First-principles data

formula & space group & case & theory & remark & volume per atom [Å^3/atom] & lab value \\
\hline
Na2AuPO4 & I-42m & - & MACE-MPA-0 (machine-learned potential) & - & 14 & - \\
orthorhombic Nb$_{5}$Ag & Cmmm & -3% axial strain in the [100] direction & DFT-PBEsol & - & 17 & - \\
hexagonal Y$_{3}$CoAl$_{3}$Si$_{2}$ & P$\bar{6}$2m & - & SG4 & - & 18 & - \\
cubic LiScIrSb & F$\bar{4}$3m & - & MS2 & - & 16 & - \\
orthorhombic Ru$_{2}$PtCu$_{2}$Al$_{3}$ & Cmm2 & - & PET-MAD-S 1.6 (machine-learned potential) & - & 14 & - \\
zircon-type ScVO$_{4}$ & - & P = 6 GPa & HISS & - & 11 & ScVO4 (I41/amd) at ambient pressure: volume 11.79 Å³/atom (296 K, diffraction) \\
AgNi4Sn & F-43m & - & DFT-PBEsol & - & 13 & - \\
rhombohedral Cu$_{2}$TeBr$_{6}$ & R$\bar{3}$ & - & HSE06+D3 & - & 30 & - \\
monoclinic ordered Hf$_{0.5}$Zr$_{0.5}$S$_{2}$ & C2/c & - & rVV10 & - & 23 & - \\
monoclinic TiPt$_{2}$Se$_{5}$Te & Cm & - & r²SCAN+D3(BJ) & - & 23 & - \\
TaRhNi2 & I-4m2 & - & DFT-PBEsol & - & 13 & - \\
LiCaZnF6 & P312 & - & DFT-PBEsol & - & 12 & - \\
monoclinic Mg$_{2}$NbO$_{3}$ & C2/m & - & DFT-PBEsol & doubtful: it relaxed to a cell whose proportions differ from the given one's by over 8% & 10 & - \\
trigonal RuCoPbO$_{6}$ & P312 & P = 2 GPa & DFT-r2SCAN & - & 12 & - \\
trigonal Pt$_{5}$S$_{3}$Se$_{5}$Te$_{2}$ & P3m1 & P = 8 GPa & r²SCAN+D3(BJ) & - & 18 & - \\
monoclinic SrMgO$_{4}$ & C2 & - & MACE-MPA-0 (machine-learned potential) & - & 13 & - \\
rhombohedral LiCO$_{3}$ & R$\bar{3}$c & - & DFT-PBEsol & - & 10 & - \\
orthorhombic SiH$_{3}$I & Pmn2$_{1}$ & P = 3 GPa & r²SCAN+D3(BJ) & - & 16 & SiH3I (P21/c) at ambient pressure: volume 19.59 Å³/atom (diffraction) \\
wurtzite-stannite Cu$_{2}$CdSiSe$_{4}$ & - & +2% axial strain in the [010] direction & DFT-r2SCAN & - & 23 & - \\
Ru5Rh & P-62m & - & PET-MAD-S 1.6 (machine-learned potential) & - & 14 & - \\
rhombohedral VTiCN & R3m & P = 2.5 GPa & DFT-r2SCAN & - & 9 & - \\
Sr2ZnTe2F2 & P-4m2 & - & SevenNet-l3i5 (machine-learned potential) & - & 25 & - \\
Pt2Mo-type MoNi$_{2}$ & - & - & r²SCAN-L & - & 12 & - \\
In4NP2As & Pm & - & DFT-PBEsol & - & 23 & - \\
orthorhombic ordered GaAs$_{0.25}$P$_{0.75}$ & Amm2 & - & GFN1-xTB (tight binding) & - & 24 & - \\
tetragonal B$_{2}$PAs & P$\bar{4}$m2 & -0.75% equibiaxial strain in (100) & PET-OMat-S (machine-learned potential) & - & 13 & - \\
PdWP2 & P63/mmc & - & r²SCAN+rVV10 & - & 15 & - \\
trigonal TiSi$_{2}$C$_{3}$ & P3m1 & P = 5 GPa & PET-OMAD-S+D3(BJ) (machine-learned potential) & - & 11 & - \\
monoclinic Cu$_{2}$Te$_{2}$S & C2/m & - & DFT-PBEsol & - & 22 & - \\
Hf3Ti6CN2 & C2/m & - & HSE03 & - & 15 & - \\
CdSnZn2Te4 & I-4 & +0.75% uniaxial strain along [001] & DFT-PBEsol & - & 33 & - \\
chalcopyrite ZnSnN$_{2}$ & - & - & DFT-HSE06 & - & 13 & - \\